compound; space group; system; observed; theory; remark; result
ordered W0.5Mo0.5Se2; P-6m2, no. 187; neutral missing selenium atom (next to 3 Mo), calculated in a cell of 24 atoms; W0.5Mo0.5Se2 (monolayer, P63/mmc): optical gap 1.57 eV (monolayer, 300 K, photoluminescence); HSE06@PBE; -; "computed largest Eg near the Fermi energy 0.734 eV; computed E_LUMO − E_HOMO 0.734 eV"
ordered CsCl0.5Br0.5; R-3m, no. 166; selenium-on-bromine substitution, substituted fraction x = 1/7; -; PBE0; -; "computed largest Eg near the Fermi energy 2.632 eV; computed E_LUMO − E_HOMO 2.396 eV; total spin moment ms of the cell 1 μB; largest local spin magnetic moment μ_spin 0.514 μB"
MoSeTe; P-3m1, no. 164; neutral fluorine interstitial, calculated in a cell of 24 atoms; -; rev-vdW-DF2; -; "computed largest Eg near the Fermi energy 0.216 eV; computed E_LUMO − E_HOMO 0.000 eV"
Mo2SeTe3; P3m1; Cr substituting for Mo (next to 6 Te), under -2.25% of biaxial strain in the (0001) plane, 1 in 8; -; LDA; doubtful; "computed largest Eg near the Fermi energy 0.488 eV; computed E_LUMO − E_HOMO 0.488 eV"
ordered Ga1.5Al0.5S3; Cm, no. 8; neutral missing gallium atom (site 3 of 3), calculated in a cell of 30 atoms; -; PBE+D3(BJ); -; "computed largest Eg near the Fermi energy 0.782 eV; computed E_LUMO − E_HOMO 0.072 eV"
As2Te3; C2/m, no. 12; -; band gap 1.0 eV (monoclinic, 0 K); r2SCAN+rVV10; -; computed largest Eg near the Fermi energy 0.427 eV
Na2Zn3Te4; P-43m; neutral Na vacancy (site 1 of 2), 36-atom cell; -; PBE; -; "computed largest Eg near the Fermi energy 0.747 eV; computed E_LUMO − E_HOMO 0.000 eV"
ZnF2; Pbcn; Cu substituting for Zn, 12.5% Cu; undoped ZnF2 (P42/mnm): band gap 7.0 eV; r2SCAN0+D4; doubtful; computed largest Eg near the Fermi energy 6.058 eV